Computed values

Calculations on OsBe2 (P-62m) with r2SCAN yield a density of 10.63 g/cm³, a cohesive energy of 5.14 eV/atom and a states at Fermi level of 0.346 per eV per atom.
Calculations on Sr5O2F6 (Cm, no. 8) (without spin polarization) with PBE yield a volume of 19.9 Å³ per atom.
With r2SCAN, we obtain for ZrMn3FePt5 (Pm, no. 6) a formation energy of -0.72 eV per atom.
With r2SCAN, we obtain for Sc2AlSi2 (Immm, no. 71) a volume of 17.5 Å³ per atom.
Calculations on VFe3N (P4/mmm, no. 123) with r2SCAN yield a formation energy of -0.41 eV per atom.
In the lab, CaFe2O4 (Pnma) shows an ordered moment of 4 μB (for Fe, 4.2 K). With r2SCAN, we obtain for calcium ferrite (R-3m, no. 166) a largest atomic moment of 3.56 μB, a magnetisation of 0.00 T and a lead of parallel spins over the best other order of -183.6 meV per magnetic atom.
Calculations on LiTlHgSe2 (P42/mmc) with r²SCAN+rVV10 yield a volume of 24.9 Å³ per atom.
With PBEsol, we obtain for manganese orthogermanate (I-42d, no. 122) a largest atomic moment of 3.76 μB, a magnetisation of 0.00 T and a lead of parallel spins over the best other order of -159 meV per magnetic atom.
With r²SCAN+rVV10, we obtain for Mg2Mn2P2O (I4/mmm) a theoretical band gap of 1.07 eV.
Calculations on NaMg2PCl2 (P-3m1, no. 164) with r²SCAN+rVV10 yield a density of 2.08 g/cm³ and a cohesive energy of 3.41 eV/atom.
With r²SCAN+rVV10, we obtain for Rb2AgIrBr6 (P-3m1, no. 164) a density of 5.07 g/cm³, an energy above competing phases of 14 meV/atom and a cohesive energy of 3.17 eV/atom.
Calculations on CaMnO3 (I4/mcm) with a test of r²SCAN+U's magnetic order (no splitting calculated) yield a mean altermagnetic splitting in HSE06 of 0.000 eV.
With DD-r²SCANH, we obtain for K2Be(SO4)2 (C2, no. 5) an excess of the least direct gap over the band gap by DD-r2SCANH of 0.16 eV.
Experiment gives PbO2 (P42/mnm) a formation enthalpy of -274.5 kJ/mol (PbO2-I, powder, 298 K, reaction calorimetry). With r²SCAN+rVV10, we obtain for beta-PbO2 (P42/mnm) a formation energy of -1.02 eV per atom.
Experimentally, Sn2P2Se6 (P21/c) has a volume of 25.25 Å³/atom (diffraction). Calculations on tin selenohypodiphosphate (P21/c, no. 14) with r2SCAN yield a volume of 27.0 Å³ per atom.
With r2SCAN, we obtain for TaRu3C (Pm-3m, no. 221) a bulk modulus of 313 GPa.
Calculations on CH3PCl3 (P1, no. 1) with r²SCAN+D4 yield a magnetic moment of 0.00 μB per atom.
With r²SCAN+U, we obtain for Fr2NaMnO4 (P21/m, no. 11) (remark: the magnetic order is undecided) a magnetic moment of 0.25 μB per atom.
With r²SCAN+rVV10, we obtain for GeNF (Iba2, no. 45) a formation energy of -1.21 eV per atom.
Experiment gives VOF (rutile, P42/mnm) a density of 4.41 g/cm³ (X-ray density, X-ray cell). Calculations on VOF (Pna21) with r2SCAN yield a density of 4.44 g/cm³, an energy above competing phases of 61 meV/atom and a cohesive energy of 5.71 eV/atom.
Calculations on RhP3 (Im-3) with PBE yield a volume of 16.4 Å³ per atom.
With PBEsol, we obtain for CsBaPaO4 (I4mm, no. 107) a density of 6.93 g/cm³.
Calculations on RhSn4 (I41/amd) with PBE yield a formation energy of -0.17 eV per atom.
Calculations on CaLu2HfO6 (P21, no. 4) with r²SCANh yield a formation energy of -3.67 eV per atom.
Calculations on NbNiB (Pnma) with r2SCAN yield a shear modulus of 170.9 GPa and a Young's modulus of 424 GPa.
Calculations on MnCr5O16 (P21/c, no. 14) (element: Li) with r²SCAN+U yield a mean voltage of filling it with Li of 4.62 V and a capacity on filling it with Li of 92 mAh/g.
Calculations on (SOCl2)(PO2Cl3) (P1, no. 1) with r²SCAN+rVV10 yield a theoretical band gap of 3.45 eV.
Calculations on AlThSbO6 (P312, no. 149) with HSE06 yield a theoretical band gap of 5.66 eV.
Measurements on RhPb (P6/mmm) find a formation enthalpy of -33 kJ/mol (high-temperature direct synthesis calorimetry). With r2SCAN, we obtain for RhPb (P63/mmc, no. 194) a formation energy of -0.14 eV per atom.
Calculations on NaTl4O2Br (C2/c, no. 15) with r²SCAN+rVV10 yield a bulk modulus of 22 GPa.
Calculations on VCo2Be (Fm-3m) with r2SCAN yield a formation energy of -0.27 eV per atom.
Calculations on BaMgCdP2 (P3m1) with HSE06 yield a theoretical band gap of 1.70 eV.